Calculated properties

- MnTl2Bi2 [Ibam]: r²SCAN average volume per atom 29.7 Å³ per atom
- orthorhombic AlPdY: r²SCAN average volume per atom 19.8 Å³ per atom
- LiCeTl4 [P-3m1]: PBE magnetization M 0.00 μB per atom
- PdTl2Cl4 [P4/mmm], start: r²SCAN: G₀W₀@r2SCAN smallest direct quasiparticle gap from G0W0 on top of r2SCAN 3.52 eV, difference between the direct and fundamental band gaps (G0W0 from r2SCAN) 0.72 eV
- FeHf2P2 [P63/mmc]: r²SCAN max. atomic moment 1.27 Bohr magnetons, magnetization 0.00 T, absolute value of the spin polarization at E_F 0.0 %, FM stabilisation energy against the most favourable competing order -16 meV per magnetic atom
- GaSc3N [Pm-3m]: PBE theoretical energy gap 0.00 eV
- HoNa2RbBr6 [C2]: PBEsol fraction of the positive thermal expansion canceled by negative-Grüneisen modes at room temperature (PBEsol) 2 %
- CeCs2I6 [Fm-3m]: r²SCAN mass per unit volume 4.44 g/cm3, energy relative to competing phases -15 meV/atom, crystal binding energy relative to isolated atoms 3.03 eV/atom
- AlZn3La2 [P6/mmm]: r²SCAN average volume per atom 23.5 Å³ per atom
- ordered K0.5Li0.5NiO2 [C2/m]: r2SCAN+U average volume per atom 10.0 Å³ per atom
- TlCu2PtO4 [I4/mmm]: r2SCAN+rVV10 transport spin polarization for the optimal current direction 14 %, largest altermagnetic band splitting 0.87 eV, average altermagnetic (AM) splitting of opposite-spin bands 0.129 eV, energy gain of the most stable altermagnetic configuration over the lowest non-altermagnetic one 0.2 meV per magnetic atom
- Fe4Co5S8 [F-43m]: PBE magnetization M 0.00 μB per atom
- AlCuPN3 [Cc]: r2SCANh ΔE_f -0.75 eV/atom
- CoLaBaO4 [I4mm]: r2SCAN+U mass per unit volume 6.74 g/cm3, energy relative to competing phases 54 meV/atom, electronic DOS g(E_F) 0.12 per eV per atom
- CoY2Ge2 [C2/m]: PBE ΔE_f -0.77 eV/atom
- SiO2N [I41/amd]: GW (G₀W₀@r2SCAN) theoretical energy gap 10.97 eV
- Cs4Cr3Br2Cl10 [Cm]: r²SCAN (remark: the magnetic order is undecided) magnetization M 0.21 μB per atom
- Co4YB3C [P21/m]: PBE theoretical energy gap 0.00 eV
- orthorhombic RuB2: PBE mass per unit volume 7.52 g/cm3, energy relative to competing phases -12 meV/atom, crystal binding energy relative to isolated atoms 6.71 eV/atom, electronic DOS g(E_F) 0.21 per eV per atom; vs observed: density = 7.567 g/cm³ (X-ray)
- CrNiCs2S4 [C2]: r²SCAN ΔE_f -1.03 eV/atom
- TlLaSe2 [R-3m]: PBE average volume per atom 32.8 Å³ per atom
- V2CsF6 [Imma]: r2SCAN+U transport spin polarization for the optimal current direction 0.0 %, largest altermagnetic band splitting 0.00 eV, average altermagnetic (AM) splitting of opposite-spin bands 0.000 eV, energy gain of the most stable altermagnetic configuration over the lowest non-altermagnetic one -32.7 meV per magnetic atom
- Cr2Ni3S6 [R-3]: r2SCAN+rVV10 magnetization M 0.36 μB per atom
- CuLiAsO4 [Imma]: r²SCAN theoretical direct band gap 1.03 eV
- HfPaSe4 [P2/m]: r²SCAN mass per unit volume 6.85 g/cm3, energy relative to competing phases 58 meV/atom, crystal binding energy relative to isolated atoms 5.35 eV/atom, electronic DOS g(E_F) 0.42 per eV per atom
- Re7B3 [P63mc], wavelength: 633, thickness: 10: r2SCAN, from the optical spectrum intraband plasma frequency 3.16 eV
- K3TaSe5 [P63/m]: r2SCAN+rVV10 ΔE_f -1.12 eV/atom
- TlSBr7 [R3]: r2SCAN+rVV10 mass per unit volume 3.88 g/cm3, crystal binding energy relative to isolated atoms 1.98 eV/atom
- corundum (Al2O3): r²SCAN average volume per atom 8.5 Å³ per atom; vs observed: volume = 8.48 Å³/atom (diffraction)
- PtBa2O2 [I4/mmm]: r²SCAN mass per unit volume 8.20 g/cm3, energy relative to competing phases 29 meV/atom, crystal binding energy relative to isolated atoms 5.27 eV/atom
- CuAgBaTe2 [P3m1]: HSE06 theoretical direct band gap 1.77 eV
- Mo4HfSi3 [C2/m]: PBE magnetization M 0.00 μB per atom